{"formula": "BeZn2Te2Se", "sg": "Cm", "xc": "DFT-r2SCAN", "formation energy [eV/atom]": -0.58}
{"formula": "HfZr4SSe9", "sg": "Cm", "xc": "r2SCAN+D3(BJ)", "formation energy [eV/atom]": -1.61}
{"formula": "ordered Sr0.5Ca0.5PtAl3", "sg": "Amm2", "xc": "BLYP", "formation energy [eV/atom]": -0.88}
{"formula": "ordered PbSnS1.5Se0.5", "sg": "R-3m", "xc": "LAK", "remark": "doubtful: it includes the strain energy of another functional's geometry", "formation energy [eV/atom]": -0.55}
{"formula": "Lu3ScNb4Si4", "sg": "I4mm", "xc": "DFT-HSE06", "remark": "doubtful: it includes the strain energy of another functional's geometry", "formation energy [eV/atom]": -0.72}
{"formula": "LiAlTe2", "sg": "I-42d", "xc": "DFT (LDA)", "remark": "doubtful: it includes the strain energy of another functional's geometry", "formation energy [eV/atom]": -0.68}
{"formula": "Mg3Hf2", "sg": "R-3m", "xc": "DFT-PBEsol", "formation energy [eV/atom]": 0.03}
{"formula": "Pb3GeTe12", "sg": "I4/mmm", "xc": "PET-MAD-S 1.6 (machine-learned potential)", "formation energy [eV/atom]": -0.13}
{"formula": "Gd2S3-type Sc2O3", "sg": "Pnma", "xc": "r2SCAN+rVV10", "formation energy [eV/atom]": -3.80, "measured": "Sc2O3 (Ia-3): formation enthalpy -1908 kJ/mol (298 K, Kubaschewski thermochemical tables)"}
{"formula": "Y5Ir4In", "sg": "P4/mmm", "xc": "DFT-r2SCAN", "formation energy [eV/atom]": -0.84}
{"formula": "Zr3GaSe", "sg": "Cmcm", "xc": "DFT-r2SCAN", "formation energy [eV/atom]": -0.84}
{"formula": "Mg6Si2N", "sg": "Fm-3m", "xc": "DFT (LDA)", "remark": "doubtful: it includes the strain energy of another functional's geometry", "formation energy [eV/atom]": -0.33}
{"formula": "Pt2Ni2Cu3Ru", "sg": "I4mm", "xc": "MACE-MPA-0 (machine-learned potential)", "formation energy [eV/atom]": 0.06}
{"formula": "Al2S3", "sg": "I41md", "xc": "DFT-HSE06", "formation energy [eV/atom]": -1.17, "measured": "Al2S3 (P61): formation enthalpy -172.9 kcal/mol (298 K, combustion microbomb calorimetry)"}
{"formula": "CuTa2O6", "sg": "P-1", "xc": "DFT-r2SCAN", "remark": "not the ground state", "formation energy [eV/atom]": -2.51}
{"formula": "Sc3Hf", "sg": "Pmmn", "xc": "DFT-HSE06", "formation energy [eV/atom]": 0.02}
{"formula": "Cs2RbMnO4", "sg": "Imm2", "xc": "DFT-r2SCAN", "formation energy [eV/atom]": -1.85}
{"formula": "CaMnF6", "sg": "C2/m", "xc": "r2SCAN+rVV10", "remark": "doubtful: it includes the strain energy of another functional's geometry", "formation energy [eV/atom]": -3.31}
{"formula": "AgAl3In2Se8", "sg": "P-4", "xc": "DFT-PBEsol", "formation energy [eV/atom]": -0.62}
{"formula": "RuPt8", "sg": "I4/mmm", "xc": "GAM", "remark": "doubtful: it includes the strain energy of another functional's geometry", "formation energy [eV/atom]": 0.05}
{"formula": "CaAgGa4", "sg": "C2/m", "xc": "PET-OMAD-S (machine-learned potential)", "formation energy [eV/atom]": -0.28}
{"formula": "ZnScAlSnN4", "sg": "Pm", "xc": "DFT (LDA)", "formation energy [eV/atom]": -1.14}
{"formula": "Hf3Sc3Mn2Ru4", "sg": "I4/mmm", "xc": "MACE-MPA-0 (machine-learned potential)", "formation energy [eV/atom]": -0.50}
{"formula": "ordered SrTe0.5Se2.5", "sg": "Cmm2", "xc": "DFT-PBEsol", "formation energy [eV/atom]": -1.00}
{"formula": "WO2", "sg": "Fm-3m", "xc": "OFR2", "remark": "doubtful: it includes the strain energy of another functional's geometry", "formation energy [eV/atom]": -1.49, "measured": "WO2 (P21/c): formation enthalpy -2.037 eV/atom (298 K, Kubaschewski thermochemical tables)"}
{"formula": "Mg5MnS6", "sg": "C2/m", "xc": "DFT-PBEsol", "formation energy [eV/atom]": -1.32}
{"formula": "ZrNbCN", "sg": "P4mm", "xc": "SevenNet-l3i5 (machine-learned potential)", "formation energy [eV/atom]": -1.04}
{"formula": "SrInP", "sg": "P4/nmm", "xc": "vdW-DF-C09", "remark": "doubtful: it includes the strain energy of another functional's geometry", "formation energy [eV/atom]": -0.79}
{"formula": "Mg4RhCu", "sg": "I422", "xc": "rMS-RPBEl", "remark": "doubtful: it includes the strain energy of another functional's geometry", "formation energy [eV/atom]": -0.27}
{"formula": "KNa2Au3P2", "sg": "R-3m", "xc": "DFT-r2SCAN", "formation energy [eV/atom]": -0.51}
{"formula": "BaZnSe2", "sg": "Pnma", "xc": "vdW-DF3-opt1", "remark": "doubtful: it includes the strain energy of another functional's geometry", "formation energy [eV/atom]": -1.34}
{"formula": "ordered Sr0.5Ca0.5Mg4Ge3", "sg": "I4/mmm", "xc": "DFT-PBEsol", "formation energy [eV/atom]": -0.39}